{"compound": "LaScTe3", "space_group": "P3m1", "method": "PBE+D3(BJ)", "enthalpy of formation [eV per atom]": -1.12}
{"compound": "monoclinic Y2GaVO7", "space_group": "Cm", "method": "SCAN", "remark": "doubtful: it includes the strain energy of another functional's geometry", "enthalpy of formation [eV per atom]": -3.15}
{"compound": "tetragonal InSc3N4", "space_group": "P4/mmm", "method": "PET-OMat-S (machine-learned potential)", "enthalpy of formation [eV per atom]": -1.38}
{"compound": "NiAsS", "space_group": "Immm", "method": "PBEsol", "enthalpy of formation [eV per atom]": -0.12}
{"compound": "cubic Ge2HfTiO6", "space_group": "Fm-3m", "method": "MACE-MPA-0 (machine-learned potential)", "enthalpy of formation [eV per atom]": -2.20}
{"compound": "orthorhombic Cu2NiSn", "space_group": "Pmmn", "method": "PBEsol", "enthalpy of formation [eV per atom]": -0.09, "experiment": "Cu2NiSn (alloy, Fm-3m): formation enthalpy = -56.39 kJ/mol (298 K, tin solution drop calorimetry)"}
{"compound": "rhombohedral Co4GeSi3", "space_group": "R3", "method": "SevenNet-l3i5 (machine-learned potential)", "enthalpy of formation [eV per atom]": -0.53}
{"compound": "orthorhombic PdAuCu2Sn2", "space_group": "Cmcm", "method": "PET-OMAD-S (machine-learned potential)", "enthalpy of formation [eV per atom]": -0.20}
{"compound": "tetragonal KRbSeBr6", "space_group": "P4/nmm", "method": "MACE-MPA-0 (machine-learned potential)", "enthalpy of formation [eV per atom]": -1.08}
{"compound": "tetragonal CuIn2", "space_group": "I4/mmm", "method": "PBEsol", "enthalpy of formation [eV per atom]": 0.08}
{"compound": "rhombohedral MgSnP2", "space_group": "R3m", "method": "r2SCAN", "remark": "doubtful", "enthalpy of formation [eV per atom]": -0.33}
{"compound": "monoclinic MgCdZn2S4", "space_group": "Pm", "method": "MACE-MPA-0+D3(BJ) (machine-learned potential)", "enthalpy of formation [eV per atom]": -0.97}
{"compound": "trigonal Ni3PdInBi", "space_group": "P3m1", "method": "LAK", "remark": "doubtful: it includes the strain energy of another functional's geometry", "enthalpy of formation [eV per atom]": 0.17}
{"compound": "tetragonal SnGeTe2", "space_group": "P4/mmm", "method": "PBEsol", "enthalpy of formation [eV per atom]": -0.16}
{"compound": "monoclinic YInSi2O7", "space_group": "C2", "method": "SevenNet-l3i5 (machine-learned potential)", "enthalpy of formation [eV per atom]": -2.73}
{"compound": "rhombohedral Mg6TeSeO12", "space_group": "R-3", "method": "r2SCAN", "enthalpy of formation [eV per atom]": -2.28}
{"compound": "HfSc3N4", "space_group": "Pm-3m", "method": "PBE", "enthalpy of formation [eV per atom]": -2.06}
{"compound": "trigonal Pb3Mn2Ge4O14", "space_group": "P321", "method": "PBE+U", "enthalpy of formation [eV per atom]": -1.87}
{"compound": "orthorhombic Pb3HfTi2Se9", "space_group": "Cmmm", "method": "r2SCAN", "enthalpy of formation [eV per atom]": -0.83}
{"compound": "Zn2Al3InSe8", "space_group": "C2", "method": "PET-MAD-S 1.6 (machine-learned potential)", "enthalpy of formation [eV per atom]": -0.94}
{"compound": "hexagonal HfMo2N3", "space_group": "P-6m2", "method": "PBEsol", "enthalpy of formation [eV per atom]": -0.90}
{"compound": "tetragonal La2RuAlO6", "space_group": "P4/mmm", "method": "PBE", "enthalpy of formation [eV per atom]": -2.64}
{"compound": "Ca2MgNiO6", "space_group": "P4/mmm", "method": "PBEsol", "enthalpy of formation [eV per atom]": -1.80}
{"compound": "Mo4S3Te5", "space_group": "Pm", "method": "vdW-DF-cx", "enthalpy of formation [eV per atom]": -0.43}
{"compound": "Hf2SSe3", "space_group": "Cm", "method": "rev-vdW-DF2", "enthalpy of formation [eV per atom]": -1.44}
{"compound": "CaTiO2Se", "space_group": "Pmm2", "method": "SevenNet-0 (machine-learned potential)", "remark": "doubtful: it relaxed to a cell whose proportions differ from the given one's by over 8%", "enthalpy of formation [eV per atom]": -2.36}
{"compound": "tetragonal Ni2GaAl", "space_group": "P4/mmm", "method": "PW91", "remark": "doubtful: it includes the strain energy of another functional's geometry", "enthalpy of formation [eV per atom]": -0.50}
{"compound": "tetragonal TaNbSe8", "space_group": "P422", "method": "PBEsol", "enthalpy of formation [eV per atom]": -0.57}
{"compound": "monoclinic BaCr2O5", "space_group": "C2/m", "method": "PBE+U", "enthalpy of formation [eV per atom]": -2.35}
{"compound": "GeSb2Se4", "space_group": "R-3m", "method": "r2SCAN", "enthalpy of formation [eV per atom]": 0.02}
{"compound": "PbFe2HfO6", "space_group": "R32", "method": "PBE", "remark": "not the ground state", "enthalpy of formation [eV per atom]": -1.65}
{"compound": "trigonal W3NbS4Te4", "space_group": "P3m1", "method": "PBE+D3(BJ)", "enthalpy of formation [eV per atom]": -0.55}